Computed values

formula	symmetry	case	observed	theory	remark	cell volume per atom [Å³ per atom]
NaNb3O8 (sodium niobium oxide)	C2/c	-	NaNb3O8 (Pmmn): volume 14.05 Å³/atom (diffraction)	MACE-MPA-0 (machine-learned potential)	-	12.9
TiPdZn2 intermetallic	F-43m	-	-	DFT (r2SCAN)	-	14.5
cubic Fe3O4	-	-3% [001] uniaxial strain	unstrained Fe3O4 (Fd-3m): volume 10.58 Å³/atom (293 K, diffraction)	DFT-PBEsol	doubtful	9.3
MgCdZn2O4 (magnesium cadmium zinc oxide)	I-4m2	-	-	MACE-MPA-0 (machine-learned potential)	-	11.0
TaVNi6 intermetallic	Cmmm	+1% [100] uniaxial strain	-	PET-OMAD-S (machine-learned potential)	-	11.4
Ge2Si3	Imma	-	-	DFT (r2SCAN)	-	21.1
Cr2Co intermetallic	Fd-3m	-	-	PET-OMat-S (machine-learned potential)	-	11.5
CaCuO2 (calcium copper oxide)	P4/mmm	-	-	SevenNet-0 (machine-learned potential)	-	12.0
Al4P2AsSb	P3m1	-	-	GFN1-xTB (tight binding)	-	22.2
fluorite-type Sn2Pt	-	-	volume 22.25 Å³/atom (diffraction)	TM	-	22.2
Al4Ge	I4/m	-	-	DFT-PBEsol	-	16.6
Mo3P (molybdenum phosphide)	Pm-3n	-	Mo3P (I-42m): volume 14.46 Å³/atom (173 K, diffraction)	DFT-PBEsol	-	14.0
VWGe4 (vanadium tungsten germanide)	C2/m	-	-	HSE12	-	14.5
Ba3SnS4 (barium tin sulfide)	Pmm2	at 6 GPa	-	PET-OMAD-S (machine-learned potential)	-	25.9
Hf2RuPd intermetallic	Fm-3m	-	-	TM	-	17.2
InAl3Ga2N6 (indium aluminum gallium nitride)	Cm	-	-	DFT (r2SCAN)	-	11.5
LiPdH (lithium palladium hydride)	P4/mmm	-	-	DFT (LDA)	-	9.7
LiZrPtGa intermetallic	F-43m	(001) in-plane biaxial strain of +1.5%	-	DFT (r2SCAN)	-	15.9
PbGe5Si2	Pmm2	-	-	PET-OMAD-S (machine-learned potential)	-	23.9
CuSnBi intermetallic	F-43m	at 3 GPa	-	hybrid DFT (HSE06)	-	23.5
HfAuGa intermetallic	F-43m	-	-	MACE-MPA-0 (machine-learned potential)	-	20.6
LaPt3 intermetallic	Pm-3m	-	volume 16.91 Å³/atom (diffraction)	HISS	-	18.5
AgEuSeF	P4/nmm	+1% [110] uniaxial strain	unstrained AgEuSeF (P4/nmm): volume 19.89 Å³/atom (293 K, diffraction)	hybrid DFT (HSE06)	-	20.3
Ba3Mg2Cu2P4	P-3m1	-	-	DFT-PBEsol	-	23.3